Calculations on GaBF$_{4}$ (I-42m) with r²SCAN+rVV10 yield a density of 2.92 g/cm³, an energy above competing phases of 43 meV/atom and a cohesive energy of 4.73 eV/atom.
Calculations on Tl$_{3}$AsSe$_{4}$ (Pnma) with HSE06 yield a calculated band gap of 1.33 eV.
With RPBE, we obtain for the (10-1) Li$_{3}$AgZn surface (P2$_{1}$/m) an adsorption energy of N by RPBE of -0.27 eV.
Calculations on Ruddlesden-Popper Sr$_{2}$ZrO$_{4}$ (I4/mmm) with PBEsol ΔSCF, scaled to measurement (remark: in a strongly distorted host) yield an estimated energy of Ce³⁺'s lowest 4f-5d absorption of 3.30 eV.
Calculations on Pb3As2 (R-3m) with HSE06 with spin-orbit coupling yield a calculated band gap of 0.00 eV.
With r²SCAN, we obtain for the (100) AuCd-type NbPt surface a surface energy of 2.29 J/m2.
With r²SCAN+rVV10, we obtain for Ba$_{3}$MgO (Pm-3m) a bulk modulus of 29 GPa.
With r²SCAN, we obtain for the (5-4-13) Nb$_{8}$Rh surface (R-3) a work function of 3.81 eV.
Calculations on Sr$_{6}$ZrO$_{8}$ (Fm-3m) with r²SCAN yield a density of 4.74 g/cm³, an energy above competing phases of 19 meV/atom and a cohesive energy of 5.77 eV/atom.
With r²SCAN, we obtain for KCaFe$_{4}$P$_{4}$ (P4/mmm) a net magnetic moment of 0.00 μB/atom.
Calculations on Sc$_{2}$BiTe (Pbcm) with r²SCAN+rVV10 yield an energy of the cheapest swap of two unlike atoms of -0.02 eV.
Calculations on ordered In$_{0.75}$Al$_{0.25}$N (Pmn2$_{1}$) with r²SCAN yield an electronic permittivity by r2SCAN of 6.52.
Calculations on MgSnO$_{3}$ (Cmcm) with HSE06 yield a calculated least direct gap of 3.89 eV and a calculated band gap with spin-orbit coupling of 3.82 eV. When MgSnO3 (phase not stated) is measured, the optical gap is 3.38 eV (film, direct allowed, spray-deposited from 1:1 Mg:Sn solution, annealed at 500 C, Tauc plot).
Calculations on GdSbTe$_{3}$ (R3m) with r²SCAN+rVV10 yield a barrier to sliding of 3.67 meV/Å² and a barrier to sliding, at the harder gap if there are two of 3.67 meV/Å².
Calculations on the (10-10) KMo$_{3}$Te$_{3}$ surface (P6$_{3}$/m) with r²SCAN yield an adsorption energy of whole NH3 in r2SCAN of -0.48 eV.
With r²SCAN, against HSE06's band edges, we obtain for $\mathrm{In_{Si}}$ in ordered Mg$_{0.5}$Cd$_{0.5}$SiP$_{2}$ (I-4) a defect's donor level, below the conduction-band bottom of 1.87 eV, a defect's acceptor level, above the valence-band top of 0.24 eV and a defect's deepest level, from the nearer band edge of 0.24 eV.
With r²SCAN+U, we obtain for Cu4Al7SiO16 (P2/m) a calculated band gap of 0.00 eV.
Calculations on BaBiSe$_{3}$ (P2$_{1}$2$_{1}$2$_{1}$) with HSE06 yield a calculated band gap of 1.20 eV. In experiments on BaBiSe3 (P212121), the band gap is 0.9 eV (orthorhombic BaBiSe3 type, powder, 300 K, diffuse reflectance).
With r²SCAN+rVV10, we obtain for interstitial Co in MgHgZn2Se4 (I-42m) (remark: may include the filling of a band) a binding energy of one added Co atom of -2.41 eV.
Calculations on the (311) HfNi$_{4}$Pd surface (F-43m) (without spin polarization) with PBEsol yield a surface energy of 2.56 J/m2.
With RPBE, we obtain for the (110) Fe$_{2}$Co$_{2}$Al surface (I4/mmm) (slab: large) an adsorption energy of O by RPBE of -0.325 eV.
Calculations on MnAu8 (I4/mmm) with r²SCAN yield a net magnetic moment of 0.00 μB/atom.
Calculations on $\mathrm{P_{i}}$ in ScZrN (P-6m2) with r²SCAN yield a binding energy of one added P atom of 2.21 eV, a volume that one added P atom takes up of 17.4 Å³ and a change of the cell's net moment with one P atom added of 1.13 μB.
With r²SCAN, we obtain for ZrMn6Sn6 (P6/mmm) a volume of 18.8 Å³/atom.